Task: estimate the r²SCAN result for intermetallic Ho2Th (space group R-3m, no. 166) (remark: 4f moments left out).
Answer: magnetic moment 0.00 μB/atom

Task: estimate the r²SCAN result for cubic LaTiO3 (space group Pm-3m, no. 221).
Answer: volume 12.2 Å³/atom
In the lab, LaTiO3 (Pm-3m) shows a volume of 12.05 Å³/atom (diffraction).

Task: estimate the r²SCAN result for Ti3H2 (titanium hydride) (space group Immm, no. 71).
Answer: volume 11.4 Å³/atom

Task: estimate the r²SCAN result for the (101) surface of Ce2Rh4Pt2B (space group I4/mmm).
Answer: surface energy 1.75 J/m2

Q: What does r²SCAN give for HfZnGe2 (hafnium zinc germanide) (space group P4/nmm, no. 129)?
A: The magnetic moment is 0.00 μB/atom.

Q: What does the RPA on formation and cohesion (on r2SCAN's orbitals) give for YIrSi (yttrium iridium silicide) (space group Pnma, no. 62)?
A: The cohesive energy by the RPA is 6.42 eV per atom and the formation energy by the RPA is -1.094 eV per atom.

Q: What does r²SCAN give for Hf2Ta2C3 (space group C2/m)?
A: The volume is 13.3 Å³/atom.

Q: What does HSE06 give for columbite-type NiV2O6 (space group Pbcn, no. 60)?
A: The formation energy is -2.15 eV/atom.

Task: estimate the r²SCAN result for Ca3Pd4P4 (calcium palladium phosphide) (space group Immm, no. 71).
Answer: volume 17.4 Å³/atom

Q: What does r²SCAN give for intermetallic FeCo5Ga2 (space group P4/mmm, no. 123)?
A: The self-consistent anisotropy field in r2SCAN is -0.9 T, the self-consistent magnetic hardness κ in r2SCAN is 0.00, the self-consistent bound on the energy product in r2SCAN is 0 kJ/m³ and the magnetisation μ0M in r2SCAN is 1.36 T.

Task: estimate the r²SCAN result for Fe3Sn7 (space group Im-3m).
Answer: largest atomic moment 2.57 μB, magnetisation 0.00 T, size of the spin polarisation at Fermi level 0.00 % and lead of parallel spins over the best other order -30 meV per magnetic atom

Q: What does r2SCAN+DMFT at 600 K give for BaCuB2O5 (space group C2, no. 5)?
A: The magnetic ions' share of the states at the poorer edge of the gap by DMFT, taken as 0 if there is no gap or a wide band sets it is 42 %.